Simulation summary

PBEsol+SOC predicts that ordered Fe₂Sb₀.₅As₀.₅ in Imma has a total magnetic moment per atom of 1.36 μB/atom.
r2SCAN meta-GGA predicts that TiRhAl₂ in I4/mmm (at 4.5 GPa) has a total magnetic moment per atom of 0.33 μB/atom.
r2SCAN meta-GGA gives ScSbNi₂O₆ in R3 (remark: not the ground state) a total magnetic moment per atom of 0.40 μB/atom.
PBEsol+SOC gives Mn2RuSi in F-43m (remark: doubtful) a total magnetic moment per atom of 0.50 μB/atom.
DFT (PBEsol) predicts that TiAg in Pmma has a total magnetic moment per atom of 0.19 μB/atom.
r2SCAN meta-GGA predicts that MnMoN₂ in P6₃/mmc (remark: not the ground state) has a total magnetic moment per atom of 1.25 μB/atom.
DFT (PBEsol) predicts that Fe₈SbAs₂P in Imm2 has a total magnetic moment per atom of 1.06 μB/atom.
DFT (PBEsol) gives SrFe2O6 in P-31m (on the lattice of SrRu2O6) a total magnetic moment per atom of 0.67 μB/atom.
rSCAN predicts that manganese aluminum (MnAl) in Pm3̄m has a total magnetic moment per atom of 1.70 μB/atom.
PBEsol+U gives Eu₂O₂Se in P3̄m1 (-3% uniaxial strain along [11-20]) a total magnetic moment per atom of 2.40 μB/atom.
DFT-LDA predicts that MnSnO3 in R-3 (on the lattice of MgSnO3) has a total magnetic moment per atom of 1.00 μB/atom.
mBEEF gives NiCu in Pm3̄m a total magnetic moment per atom of 0.19 μB/atom.
As measured, MnNi3 (Cu3Au type, Pm-3m) has a saturation moment per atom of 1.1 μB (0 K, ordered state). r2SCAN meta-GGA gives MnNi₃ in R3̄m a total magnetic moment per atom of 1.37 μB/atom.
DFT (PBEsol) predicts that Mn₃PtC in P4̄m2 (on the lattice of Mn3PtN) has a total magnetic moment per atom of 0.00 μB/atom.
OFR2 gives L10 MnRh a total magnetic moment per atom of 2.03 μB/atom.
mBEEF predicts that Ti₂AuAg₃ in P4mm (on the lattice of Sc2AuAg3) has a total magnetic moment per atom of 0.30 μB/atom.
HSE06 hybrid DFT predicts that VRh in Pm3̄m has a total magnetic moment per atom of 1.04 μB/atom.
r2SCAN meta-GGA predicts that TiCo₂Pt in P4/mmm (-2.25% biaxial strain in the (001) plane) (remark: doubtful) has a total magnetic moment per atom of 0.47 μB/atom.
r2SCAN meta-GGA predicts that In₃Cr₂NiO₆ in C2/m (remark: not the ground state) has a total magnetic moment per atom of 0.59 μB/atom.
PBEsol+SOC predicts that ordered VI₁.₂₅Br₀.₇₅ in Cm (remark: not the ground state) has a total magnetic moment per atom of 1.00 μB/atom.
r2SCAN meta-GGA gives MgMnPt₂ in Pmmm (at 1.5 GPa) a total magnetic moment per atom of 0.00 μB/atom.
HSE06 hybrid DFT predicts that CuMg₂As₂O₈ in P1̄ has a total magnetic moment per atom of 0.08 μB/atom.
PBEsol+SOC gives OsAlO₄ in P2₁/c a total magnetic moment per atom of 0.07 μB/atom.
HSE06 hybrid DFT predicts that AgMnInTe3 in P1 (+3% biaxial strain in the (100) plane) has a total magnetic moment per atom of 0.00 μB/atom.
WC predicts that LaCo₂Ag in P4/mmm has a total magnetic moment per atom of 0.34 μB/atom.
r2SCAN meta-GGA gives Fe₇Al₂ in P3̄m1 (+3.6% biaxial strain in the (0001) plane) a total magnetic moment per atom of 1.99 μB/atom.
r2SCAN+rVV10 predicts that Mg3FeO4 in Pm-3m (remark: not the ground state) has a total magnetic moment per atom of 0.00 μB/atom.
Measurements on CrFeCoSi (alloy, Fm-3m) find a saturation moment per atom of 0.705 μB (saturation magnetization). r2SCAN-L gives CrFeCoSi in F4̄3m (remark: doubtful) a total magnetic moment per atom of 0.74 μB/atom.
DFT (PBEsol) gives elpasolite Cs₂KCuF₆ a total magnetic moment per atom of 0.20 μB/atom.
DFT (PBEsol) predicts that Zr2CrN in R-3m has a total magnetic moment per atom of 0.42 μB/atom.
WC predicts that ZnIrF6 in R-3 has a total magnetic moment per atom of 0.12 μB/atom.
revTPSS predicts that Mn₃Mo in Immm (remark: doubtful) has a total magnetic moment per atom of 1.90 μB/atom.